| Formula | Space group | System | Theory | Result | measured |
|---|---|---|---|---|---|
| cubic Ba3BrInS4 | P-43m | - | r²SCAN | formation energy from the elements -1.91 eV/atom | - |
| rhombohedral Bi2Ge5Sn2Te10 | R3m | - | HSE06 | calculated electronic band gap 0.51 eV | - |
| triclinic F6Fe2Na | P1 | - | r²SCAN+U | formation energy from the elements -2.68 eV/atom | - |
| Ba2TaMoO6 | R-3m | - | r²SCAN | maximum atomic magnetic moment μ_max 1.34 μB; net magnetization 0.00 T | - |
| monoclinic CrFeNaO5 | C2/c | - | r²SCAN+U | formation energy from the elements -1.78 eV/atom | - |
| tetragonal As2CaRh2 | I4/mmm | - | r²SCAN | volume per atom 17.9 A^3/atom | - |
| orthorhombic CdCl5Cs2K | Ima2 | - | r²SCAN+rVV10 | formation energy from the elements -2.03 eV/atom | - |
| orthorhombic Cr2F3N | Imm2 | - | r²SCAN+U | formation energy from the elements -1.87 eV/atom | - |
| orthorhombic BCo2Mn | Cmcm | - | r²SCAN | ρ 7.80 g/cm3; energy relative to the most stable decomposition products 21 meV/atom; E_coh per atom 4.98 eV/atom; density of states at the Fermi level 0.45 per eV per atom | - |
| Mn3FeIr6 | P4/mmm | - | r²SCAN | maximum atomic magnetic moment μ_max 3.44 μB; net magnetization 0.00 T; magnitude of the spin polarization at the Fermi level 0.0 %; energy change from FM to the most stable non-FM ordering -301.2 meV per magnetic atom | - |
| tetragonal Au2La2Sn | P4/mbm | - | r²SCAN | ρ 9.83 g/cm3; energy relative to the most stable decomposition products 8 meV/atom; E_coh per atom 4.52 eV/atom; density of states at the Fermi level 0.50 per eV per atom | - |
| tetragonal HMgPSr | P4/nmm | - | r²SCAN | volume per atom 19.6 A^3/atom | - |
| monoclinic BeNi2Si | P21 | - | PBE | magnetic moment 0.00 μB per atom | - |
| monoclinic F4O2P2 | P21/m | - | PBE+D3 | volume per atom 16.6 A^3/atom | - |
| Li2CuPO4 | Pmn21 | - | r²SCAN | volume per atom 10.1 A^3/atom | - |
| monoclinic Ba2NaO6Re | C2/m | - | PBE | volume per atom 14.8 A^3/atom | Ba2NaO6Re (Fm-3m): volume = 14.18 Å³/atom (diffraction) |
| hexagonal Ru2Sm | P6/mmm | - | PBE | shear modulus 32.3 GPa; elastic modulus 89 GPa | - |
| CuAl2-type BFe2 | - | - | PBE | ρ 7.55 g/cm3; energy relative to the most stable decomposition products -42 meV/atom; E_coh per atom 5.67 eV/atom; density of states at the Fermi level 0.75 per eV per atom | density = 7.3 g/cm³ (298 K) |
| monoclinic B3Co2Ta3Te | C2/m | wavelength: 633, thickness: 10 | r²SCAN+rVV10 | b* (yellowness/blueness) 2; CIELAB chroma 2; flat-surface solar absorptance 47 %; daylight transmittance at a film thickness of 10 nm 21 %; width of the spectral range with hyperbolic behavior 0.00 eV; variation of reflectance R with polarisation at 633 nm 7 points | - |
| LiCrTe2 | Fd-3m | transition: Curie | r²SCAN fit to orders | Curie–Weiss temperature Θ_CW from exchange parameters fitted to magnetic orderings 309 K; spin-wave bandwidth (total-energy mapping method) 93 meV | - |
| trigonal GaInS4Zn | P3m1 | - | r²SCAN+rVV10 | magnetic moment 0.00 μB per atom | - |
| B2 ScZn | - | - | r²SCAN | bulk modulus 83 GPa | - |
| stannite Cu2ZnSiTe4 | I-42m | - | r²SCAN+rVV10 | formation energy from the elements -0.21 eV/atom | - |
| cubic Ru2SnU | Fm-3m | - | PBE | formation energy from the elements -0.22 eV/atom | - |